Computed values

Task: estimate the PET-OMat-S (machine-learned potential) result for InGa3Sb3As (Amm2).
Answer: formation enthalpy -0.16 eV atom⁻¹

Task: estimate the r2SCAN meta-GGA result for the (110) facet of ordered Cd₀.₅Hg₀.₅Te (Pmc2₁) (4.0 Å film).
Answer: mean nearest-neighbour distance 2.772 Å, distance between the top and bottom atomic planes of the slab 2.109 Å and minimum interatomic distance 2.770 Å

Task: estimate the PET-OMat-S (machine-learned potential) result for a neutral Ga-on-Al antisite defect (Ga_Al) (site 4 of 4) in YGaAl₄N₆ (Cm) (36-atom cell, from the pure elements).
Answer: defect formation energy 1.90 eV

Task: estimate the vdW-DF-cx result for the (100) facet of CaGa (Cmcm) (7.9 Å film) (remark: doubtful: it includes the strain energy of another functional's geometry).
Answer: surface energy σ 0.99 J/m2

Q: What does revPBE+D3(BJ) give for the (112̄0) facet of ordered Ga₀.₅Al₀.₅P (P3m1) (9.7 Å film)?
A: The VBM depth below vacuum is 5.58 eV.

Q: What does HSE06+D3(BJ) give for ordered CsCl₀.₅Br₀.₅ (P4/mmm)?
A: The calculated largest gap near E_F is 6.095 eV and the calculated HOMO-LUMO gap is 6.095 eV.

Task: estimate the GGA-PBEsol result for Pd2PtNi12 (C2/m).
Answer: density of states within about 0.4 eV of the Fermi energy 1.569 states/eV per atom, degree of spin polarisation around E_F -64.91 % and maximum atom-resolved spin moment 0.715 μ_B

Task: estimate the SevenNet-0+D3(BJ) (machine-learned potential) result for a neutral O interstitial (Oᵢ) in GeSe₂ (I4̄2d) (24-atom cell, Se-rich) (remark: doubtful: it relaxed to a cell whose proportions differ from the given one's by over 8%).
Answer: defect formation energy -0.66 eV

Q: What does r2SCAN meta-GGA give for Ca₂N (R3̄m)?
A: The mean atomic volume is 24.1 Å³/atom.
Measurements on it find a volume of 24.02 Å³/atom (298 K, diffraction).

Q: What does PBEsol+D3(BJ) give for the (101̄0) facet of wurtzite AlN (P6₃mc) (8.1 Å film) (remark: doubtful: it includes the strain energy of another functional's geometry)?
A: The surface energy σ is 2.93 J/m2.

Q: What does RPBE give for Si substituting for Sb (next to 2 Se and 4 Te) in Sb4SeTe5 (C2/m) (25% Si)?
A: The calculated HOMO-LUMO gap is 0.000 eV.

Task: estimate the GGA-PBEsol result for the (110) facet of CoNbO₄ (C2/m) (3.6 Å film).
Answer: VBM depth below vacuum 5.96 eV

Task: estimate the PET-OMAD-S (machine-learned potential) result for In₈Al₃GaP₁₂ (P1).
Answer: formation enthalpy -0.30 eV atom⁻¹

Q: What does HSE06@PBE give for the (010) facet of Ag₂S (Cmcm) (14.8 Å film)?
A: The calculated direct gap E_g,dir is 2.216 eV.
Measurements on bulk Ag2S (P21/c) find a band gap of 1.06 eV.

Task: estimate the SevenNet-l3i5+D3(BJ) (machine-learned potential) result for Sn₃PbO₄ (I4mm).
Answer: mean atomic volume 18.2 Å³/atom

Q: What does GGA-PBE give for a neutral Al vacancy (site 2 of 3) in InAl3O6 (R3) (40-atom cell, from the pure elements)?
A: The defect formation energy is 11.68 eV.

Task: estimate the GGA-PBE result for ordered Hg₀.₅Zn₀.₅S₀.₅Te₀.₅ (Pmm2).
Answer: calculated HOMO-LUMO gap 0.000 eV

Q: What does PET-OMat-S (machine-learned potential) give for a free-standing 2D crystal of ordered NbS₁.₅Te₀.₅ (Pmn2₁) (1 layer) (remark: doubtful: it includes the strain energy of another functional's geometry)?
A: The formation enthalpy is -0.88 eV atom⁻¹.

Task: estimate the r2SCAN meta-GGA result for a substitutional Pt impurity at the Cu site (Pt_Cu) (site 2 of 2) in Ti₃Cu₂Al₂ (I4mm) (25% Pt).
Answer: density of states within about 0.4 eV of the Fermi energy 0.671 states/eV per atom

Q: What does GGA-PBE give for Te substituting for As in GaAlAsP (I212121) (1 in 8)?
A: The cell length a is 5.672 Å, the unit-cell parameter b is 5.672 Å, the c-axis length is 11.24 Å, the average of the 4 shortest interatomic distances from the doping site is 2.705 Å and the ΔV_atom/V_atom is 1.846 %.

Task: estimate the DFT-LDA result for Ge₂Sb₂SeS₄ (Cm) (remark: doubtful: the cell and its end members may not have kept one structure).
Answer: formation energy referenced to the Cm phases of Ge₂Sb₂Se₅ and Ge₂Sb₂S₅ 6.762 meV per atom

Q: What does WC give for the (110) facet of chalcopyrite CuAlTe₂ (4.2 Å film) (remark: doubtful: it includes the strain energy of another functional's geometry)?
A: The surface energy σ is 0.37 J/m2.

Task: estimate the SevenNet-0 (machine-learned potential) result for Ga substituting for Au in InAuSb2 (P3m1) (1 in 9).
Answer: substitution energy E_sub -0.43 eV

Q: What does GGA-PBEsol give for a neutral As vacancy (V_As) (next to 1 Al and 3 B) in BAl₃P₂As₂ (P3m1) (32-atom cell, from the pure elements)?
A: The defect formation energy is 1.99 eV.

Q: What does SevenNet-0 (machine-learned potential) give for Sc substituting for Hf in C14 HfAl2 (P63/mmc) (1 in 12)?
A: The substitution energy E_sub is -0.15 eV.

Q: What does HSEsol give for the (010) surface of γ-CsPbI3 (Pnma) (4.9 Å film)?
A: The electron affinity is 2.86 eV.

Task: estimate the HSE06 hybrid DFT result for the (100) facet of t-ZrO₂ (12.7 Å film).
Answer: calculated direct gap E_g,dir 4.937 eV
Experimentally, ZrO2 (tetragonal, P42/nmc) has a smallest direct gap of 5.87 eV (film, nanostructure, 5 nm layers in Al2O3 nanolaminate, Al2O3 absorption subtracted, optical transmission and reflection).

Task: estimate the rVV10 result for MgSnGe2O4 (Amm2).
Answer: Ge–neighbour distance averaged over the 4 closest atoms 2.133 Å

Q: What does HSE06@PBE give for a slab model of the (110) surface of Si₂N₂O (about 9 Å thick, with As for the outermost N)?
A: The electron affinity is 4.44 eV.

Q: What does GGA-PBEsol give for Heusler LiAg2Sn (Fm-3m)?
A: The density of states within about 0.4 eV of the Fermi energy is 0.216 states/eV per atom.

Task: estimate the GGA-PBE result for the (001) surface of B20 MnSi (P213) (6.8 Å film).
Answer: mean nearest-neighbour distance 2.349 Å, distance between the top and bottom atomic planes of the slab 5.345 Å and minimum interatomic distance 2.328 Å

Task: estimate the GGA-PBEsol result for a neutral Si-on-Ge antisite defect (Si_Ge) (next to 3 Si and 1 Sn) in ordered Sn₀.₂Ge₀.₄Si₀.₄ (Cm) (30-atom cell, from the pure elements).
Answer: defect formation energy 0.06 eV